{"compound": "Y3Ag3ZrSe8", "space_group": "R-3m", "method": "r²SCAN+rVV10", "K/μ": 3.08, "vl [km/s]": 3.76, "transverse acoustic velocity [km/s]": 1.79, "mean sound velocity vm [km/s]": 2.01, "θ_Debye [K]": 205, "κph,min [W m-1 K-1]": 0.48}
{"compound": "Sm2ReO5", "space_group": "P4/n", "method": "r2SCAN", "K/μ": 2.16, "vl [km/s]": 5.20, "transverse acoustic velocity [km/s]": 2.78, "mean sound velocity vm [km/s]": 3.11, "θ_Debye [K]": 390, "κph,min [W m-1 K-1]": 1.1}
{"compound": "YIrPtSi2", "space_group": "P4/nmm", "method": "r2SCAN", "remark": "metallic, and in good metals electrons carry most of the heat", "K/μ": 2.24, "vl [km/s]": 5.27, "transverse acoustic velocity [km/s]": 2.79, "mean sound velocity vm [km/s]": 3.12, "θ_Debye [K]": 363, "κph,min [W m-1 K-1]": 0.92}
{"compound": "Ca2ScHfP4", "space_group": "P2/m", "method": "r2SCAN", "remark": "metallic, and in good metals electrons carry most of the heat", "K/μ": 1.76, "vl [km/s]": 5.84, "transverse acoustic velocity [km/s]": 3.32, "mean sound velocity vm [km/s]": 3.69, "θ_Debye [K]": 397, "κph,min [W m-1 K-1]": 0.91}
{"compound": "Mg5Pd4In", "space_group": "P4/mmm", "method": "r2SCAN", "remark": "metallic, and in good metals electrons carry most of the heat", "K/μ": 2.77, "vl [km/s]": 4.31, "transverse acoustic velocity [km/s]": 2.13, "mean sound velocity vm [km/s]": 2.39, "θ_Debye [K]": 276, "κph,min [W m-1 K-1]": 0.72}
{"compound": "PdPt2Cu3", "space_group": "P4/mmm", "method": "r2SCAN", "remark": "metallic, and in good metals electrons carry most of the heat", "K/μ": 3.36, "vl [km/s]": 4.43, "transverse acoustic velocity [km/s]": 2.05, "mean sound velocity vm [km/s]": 2.30, "θ_Debye [K]": 289, "κph,min [W m-1 K-1]": 0.84}
{"compound": "Ba2Cr3As2O2", "space_group": "I4/mmm", "method": "r2SCAN", "remark": "metallic, and in good metals electrons carry most of the heat", "K/μ": 1.63, "vl [km/s]": 4.76, "transverse acoustic velocity [km/s]": 2.76, "mean sound velocity vm [km/s]": 3.07, "θ_Debye [K]": 341, "κph,min [W m-1 K-1]": 0.80}
{"compound": "BaSrZn2Ge2", "space_group": "P-3m1", "method": "r2SCAN", "remark": "metallic, and in good metals electrons carry most of the heat", "K/μ": 1.31, "vl [km/s]": 4.28, "transverse acoustic velocity [km/s]": 2.63, "mean sound velocity vm [km/s]": 2.91, "θ_Debye [K]": 292, "κph,min [W m-1 K-1]": 0.61}
{"compound": "SrWON2", "space_group": "P1", "method": "r2SCAN", "K/μ": 1.74, "vl [km/s]": 5.73, "transverse acoustic velocity [km/s]": 3.27, "mean sound velocity vm [km/s]": 3.64, "θ_Debye [K]": 462, "κph,min [W m-1 K-1]": 1.2}
{"compound": "YV6Sn6", "space_group": "P6/mmm", "method": "r2SCAN", "remark": "metallic, and in good metals electrons carry most of the heat", "K/μ": 1.46, "vl [km/s]": 5.67, "transverse acoustic velocity [km/s]": 3.39, "mean sound velocity vm [km/s]": 3.75, "θ_Debye [K]": 423, "κph,min [W m-1 K-1]": 0.99, "observed": "Debye temperature 400 K (single crystal, calorimetric, T^3 term of low-temperature heat capacity in 30 kOe)"}
{"compound": "YSc2Au", "space_group": "Immm", "method": "r2SCAN", "remark": "metallic, and in good metals electrons carry most of the heat", "K/μ": 1.67, "vl [km/s]": 4.31, "transverse acoustic velocity [km/s]": 2.49, "mean sound velocity vm [km/s]": 2.76, "θ_Debye [K]": 284, "κph,min [W m-1 K-1]": 0.62}
{"compound": "C7H14Br2O3", "space_group": "Pmn2_1", "method": "r²SCAN+rVV10", "K/μ": 2.20, "vl [km/s]": 2.89, "transverse acoustic velocity [km/s]": 1.54, "mean sound velocity vm [km/s]": 1.72, "θ_Debye [K]": 236, "κph,min [W m-1 K-1]": 0.71}
{"compound": "C12H16N4NiO4S", "space_group": "C2/c", "method": "r²SCAN+rVV10", "K/μ": 2.59, "vl [km/s]": 3.98, "transverse acoustic velocity [km/s]": 2.01, "mean sound velocity vm [km/s]": 2.25, "θ_Debye [K]": 318, "κph,min [W m-1 K-1]": 1.0}
{"compound": "Sc3Cu2Zn3", "space_group": "P-62m", "method": "r2SCAN", "remark": "metallic, and in good metals electrons carry most of the heat", "K/μ": 2.30, "vl [km/s]": 5.01, "transverse acoustic velocity [km/s]": 2.63, "mean sound velocity vm [km/s]": 2.94, "θ_Debye [K]": 339, "κph,min [W m-1 K-1]": 0.86}
{"compound": "Ho2O2Se", "space_group": "P-3m1", "method": "r2SCAN", "K/μ": 1.75, "vl [km/s]": 5.04, "transverse acoustic velocity [km/s]": 2.87, "mean sound velocity vm [km/s]": 3.19, "θ_Debye [K]": 370, "κph,min [W m-1 K-1]": 0.91}
{"compound": "TlTbTe2", "space_group": "R-3m", "method": "r²SCAN+rVV10", "K/μ": 1.64, "vl [km/s]": 2.96, "transverse acoustic velocity [km/s]": 1.72, "mean sound velocity vm [km/s]": 1.90, "θ_Debye [K]": 175, "κph,min [W m-1 K-1]": 0.34}